Computed values

| crystal | symmetry | system | expt. | functional | remark | n | n_max − n_min |
|---|---|---|---|---|---|---|---|
| olivine lithium magnesium phosphate | - | - | - | HSE06 | of the electrons alone, at long wavelengths | 1.59 | 0.0177 |
| BaCoF4 | Cmc21 | on the r2SCAN+U structure | - | HSE06 | on the structure from r²SCAN+U, of the electrons alone, at long wavelengths | 1.54 | 0.0363 |
| ordered scheelite-type bismuth iron molybdate | - | geometry optimized at the r²SCAN+U level | - | HSE06 | on the structure from r²SCAN+U, of the electrons alone, at long wavelengths | 2.26 | 0.0974 |
| rocksalt lithium hydride | - | - | refractive index 1.9 (prism indices at 436-589 nm extrapolated to infinite wavelength) | revPBE | of the electrons alone, at long wavelengths | 2.04 | 0.000 |